With PET-OMat-S (machine-learned potential), we obtain for CeAsSb (space group P4/nmm) a bulk modulus of 71 GPa.

With PBEsol+DMFT, we obtain for Ba3MnSb2O6 (space group P-3m1) (at 6 GPa) a computed band gap of 0.00 eV.

Calculations on SrPbO2 (space group P-3m1) with PBEsol yield a mean atomic volume of 16.9 Å^3/atom.

Calculations on sulfuric anhydride (SO$_3$) (space group P2$_1$/c) (+4.5% [001]/[010] shear strain) with r2SCAN+D3(BJ) yield an E$_{onset}$ (α = 10 μm⁻¹) of 7.169 eV, a reflectance at 589 nm of 6.663 %, a refractive index n (λ = 589 nm) of 1.696, an optical extinction coefficient at a wavelength of 589 nm of 0.000, a refractive index n (λ = 193 nm) of 2.012 and an optical extinction coefficient at a wavelength of 193 nm of 0.001.

With HSE06, we obtain for Ti$_2$Mn$_2$Rh$_2$AlGe (space group P-4m2) a mean atomic volume of 13.2 Å^3/atom.

Calculations on anticotunnite lithia ([001] axis strained uniaxially by +1.5%) with r²SCAN (remark: doubtful: the differences between the cells may be largely numerical noise or rounding) yield an electron effective mass m* of 0.84 m_0.

Calculations on ScAgSe$_2$ (space group C2/m) with evGW@r2SCAN yield a computed band gap of 2.87 eV.

Calculations on Co$_2$MnGa (space group Pm-3m) with PET-OMat-S (machine-learned potential) yield an arithmetic mean of the Voigt and Reuss shear moduli of 83.45 GPa, a Hill-averaged Young's modulus of 216.4 GPa, an ω$_{max}$(Γ) of the simulation cell of 291.5 cm⁻¹, an energy relative to the Fm-3m ordering of 43.95 meV atom⁻¹, a ν (Hill average) of 0.297 and a longitudinal acoustic velocity (polycrystalline average) of 5.795 km s⁻¹.

Calculations on WCrPd$_6$ (space group Pmm2) (in the unit cell of WCrNi$_6$) with HSE06 yield a computed band gap of 0.00 eV.

Calculations on Al$_2$B$_3$N$_3$P$_2$ (space group I-4m2) with PET-OMat-S (machine-learned potential) yield a bulk modulus of 180 GPa.

Calculations on Ti (space group P6/mmm) with r²SCAN yield a bulk modulus of 119 GPa. Experimentally, Ti (P6/mmm) has a bulk modulus of 107 GPa (equation of state from high pressure-temperature diffraction).

With r²SCAN, we obtain for IrPtNi4Al6 (space group I4mm) a C$_{33}$ of 244.9 GPa, a C$_{44}$ of 128.7 GPa, a ν (Hill average) of 0.344, a longitudinal acoustic velocity (polycrystalline average) of 5.696 km s⁻¹, a polycrystalline transverse sound velocity of 2.777 km s⁻¹ and a θ$_D$ from the mean sound velocity of 399.6 K.